DFT results

crystal	symmetry	system	lab value	theory	remark	result
GeVCSn	P3m1	-	-	DFT-PBEsol	not the ground state	atomic volume 17.7 Å^3/atom
In5AlN6	Cm	at 10 GPa	-	GFN1-xTB (tight binding)	-	atomic volume 14.9 Å^3/atom
CsRbZrF6	P-3m1	-0.75% uniaxial deformation along [1-100]	-	DFT (r2SCAN)	-	average strain perpendicular to the loading direction 0.258 %
Sc2InGaO6	Cm	-	-	MACE-MPA-0 (machine-learned potential)	-	lowest optical-branch frequency at the BZ center (negative for an imaginary mode) 91.77 cm⁻¹
Si3As4	Fd-3m	-	-	DFT-PBE	-	calculated bandgap energy 0.00 eV
GeSi5C6	P3m1	-3% uniaxial strain along [11-20]	-	GFN1-xTB (tight binding)	-	atomic volume 11.2 Å^3/atom
β-FeB	Pnma	(001) in-plane biaxial strain of -0.8%	unstrained FeB (Pnma): ordered moment = 1.1 μB (for Fe, 4 K, magnetisation)	BLYP	-	average DOS within approximately ±0.2 eV of the Fermi level 0.807 states/eV per atom; spin polarization near the Fermi level -76.04 %; largest local magnetic moment (spin contribution) 1.171 μB
CdMnCl4	-	sheet, +2.4% biaxial strain in its plane	-	DFT-PBE	-	largest local magnetic moment (spin contribution) 4.480 μB
Cd3In2GeO8	Cm	-	-	HSE06@PBE	-	calculated bandgap energy 1.69 eV
In2Cd3SnO8	Cm	-	-	mBJ	-	electron effective mass 0.29 mₑ
Li2SrSnS4	I-42m	+2.4% uniaxial deformation along [100]	unstrained Li2SrSnS4 (I-42m): volume = 21.94 Å³/atom (296 K, diffraction)	CHGNet 0.3.0 (machine-learned potential)	-	atomic volume 22.7 Å^3/atom
B2 OsSi	-	shear strain of +4.5% between the [110] and [001] directions	-	PBE+SOC	doubtful	average DOS within approximately ±0.2 eV of the Fermi level 0.110 states/eV per atom
GeSi2N4	Pm	+1.5% shear strain between [010] and [100]	-	DFT-PBE	-	hole effective mass m_h* harmonically averaged over directions 1.176 mₑ; strain energy 0.684 meV per atom; τ_shear 1.295 GPa
ZnCdCuO3	P4mm	-	-	DFT (r2SCAN)	-	calculated bandgap energy 0.00 eV
In5Sn	C2/m	(010) in-plane biaxial strain of -1.5%	-	DFT-PBEsol	-	average DOS within approximately ±0.2 eV of the Fermi level 0.456 states/eV per atom; strain energy 1.884 meV per atom; average in-plane normal stress (+ tensile, − compressive) -0.598 GPa
YPtAl	P-62m	-	-	DFT-PBEsol	-	atomic volume 19.3 Å^3/atom